Simulation summary

At the GGA-PBE level, CaCo$_{2}$As$_{2}$ (#139) shows a volume of 17 Å³ per atom.

At the r²SCAN+rVV10 level, TiSiO$_{4}$ (#3) shows a volume of 15 Å³ per atom.

At the GGA-PBE level, LuTiN2 (P4/mmm) shows a volume of 12 Å³ per atom.

At the GGA-PBEsol level, MnFeCo$_{2}$ (#99) (remark: doubtful) shows a volume of 10 Å³ per atom.

At the GGA-PBEsol level, Sn$_{2}$GeSi$_{3}$N$_{8}$ (#6) shows a volume of 12 Å³ per atom.

According to GGA-PBEsol, InGaNAs (#156) has a volume of 19 Å³ per atom.

At the r²SCAN+rVV10 level, Sb$_{4}$Se$_{3}$Te$_{3}$ (#10) shows a volume of 30 Å³ per atom.

According to GGA-PBEsol, Ga2AlInO6 (No. 8) has a volume of 11 Å³ per atom.

According to MACE-MPA-0 (machine-learned potential), SiGe$_{3}$As$_{4}$O$_{2}$ (#1) has a volume of 22 Å³ per atom.

At the GGA-PBEsol level, EuCl2 (Fm-3m) shows a volume of 26 Å³ per atom.

At the vdW-DF-C09 level, Bi$_{4}$Se$_{5}$S (#6) shows a volume of 28 Å³ per atom.

At the r²SCAN level, IrSe$_{2}$ (#12) shows a volume of 20 Å³ per atom. Measurements on IrSe2 (Pnma) find a volume of 19.35 Å³/atom (diffraction).

At the GGA-PBE level, LiAuSn (P63/mmc) shows a volume of 20 Å³ per atom. Measurements on it find a volume of 19.01 Å³/atom (diffraction).

According to MACE-MPA-0 (machine-learned potential), HfZrO4 (Pc) has a volume of 12 Å³ per atom.

According to GGA-PBEsol, Si$_{6}$Ge$_{5}$C (#1) has a volume of 20 Å³ per atom.

At the SevenNet-l3i5 (machine-learned potential) level, AlBN$_{2}$ (#8) shows a volume of 9 Å³ per atom.